rhombohedral Sc2ZnGeO6 (space group R3) by HSE03 -> calculated widest gap near the Fermi level 4.766 eV, calculated gap between filled and empty levels 4.766 eV
cubic SrTiO3 (space group Pm-3m), La substituting for Sr, 1 in 8 by PBE -> calculated widest gap near the Fermi level 2.009 eV, calculated gap between filled and empty levels 0.000 eV; vs measured: undoped SrTiO3 (perovskite, Pm-3m): band gap 3.3 eV
rhombohedral PbGeO3 (space group R-3c), neutral Pb_Ge center, supercell of 40 atoms by PBEsol+D3 (remark: doubtful: the k-points may have missed a band edge, or a crossing of bands) -> calculated widest gap near the Fermi level 0.342 eV; vs measured: PbGeO3 (phase not stated): optical gap 3.94 eV (powder, nanostructure, flower-like microstructures of nanorods 100-300 nm wide, optical absorption edge)
B2TaNbO8 (space group I-4m2), neutral Ta-on-Nb antisite, 48-atom cell by LDA -> calculated widest gap near the Fermi level 2.874 eV, calculated gap between filled and empty levels 2.874 eV
rhombohedral ScGeBiTe4 (space group R3m) by HSE06 -> calculated widest gap near the Fermi level 1.120 eV, calculated gap between filled and empty levels 1.120 eV
SiSn (space group F-43m), neutral Sn interstitial, 32-atom cell by HSEsol -> calculated widest gap near the Fermi level 0.369 eV, calculated gap between filled and empty levels 0.369 eV
trigonal ordered Ge0.25Si0.75C (space group P3m1), N_C center (site 4 of 4), 1-in-16 replacement by LAK -> calculated widest gap near the Fermi level 1.813 eV, calculated gap between filled and empty levels 0.000 eV
Mg3Zn5S8 (space group Pm), Cd substituting for Zn (site 5 of 5), 1 in 10 by HSE06@PBE -> calculated widest gap near the Fermi level 3.415 eV, calculated gap between filled and empty levels 3.415 eV
tetragonal ordered Cd0.5Hg0.5BrI (space group P-4m2) by HSE06@PBE -> calculated widest gap near the Fermi level 2.210 eV, calculated gap between filled and empty levels 2.210 eV
monoclinic GeSi2O6 (space group C2) by PBEsol -> calculated widest gap near the Fermi level 4.474 eV, calculated gap between filled and empty levels 4.474 eV
orthorhombic ordered MgSn0.5Si0.5N2 (space group Ama2), neutral Si_Sn center, supercell of 32 atoms by mBJ -> calculated widest gap near the Fermi level 1.706 eV, calculated gap between filled and empty levels 1.706 eV
rhombohedral ordered In0.5Ga0.5P (space group R3m), Cd_In center (site 1 of 2), 1-in-8 replacement by PBEsol -> calculated widest gap near the Fermi level 0.611 eV, calculated gap between filled and empty levels 0.000 eV; vs measured: undoped In0.5Ga0.5P (alloy, F-43m): band gap 1.9 eV (298 K, direct, random alloy (disordered Ga/In))
trigonal ordered W0.5Mo0.5S1.5Se0.5 (space group P3m1), neutral Se_S center (site 2 of 3), supercell of 24 atoms by HSE06 -> calculated widest gap near the Fermi level 1.232 eV, calculated gap between filled and empty levels 1.232 eV
orthorhombic ordered Cd0.5Mg0.5BrI (space group Pmm2), Te_I center (next to 2 Cd), 1-in-8 replacement by r2SCAN+D3(BJ) -> calculated widest gap near the Fermi level 1.591 eV, calculated gap between filled and empty levels 0.713 eV
rhombohedral PbHgS2 (space group R3m) by r2SCAN -> calculated widest gap near the Fermi level 1.182 eV, calculated gap between filled and empty levels 1.182 eV
orthorhombic GaTeCl (space group Pnnm), neutral H_i center, supercell of 24 atoms by LDA -> calculated widest gap near the Fermi level 1.269 eV, calculated gap between filled and empty levels 0.000 eV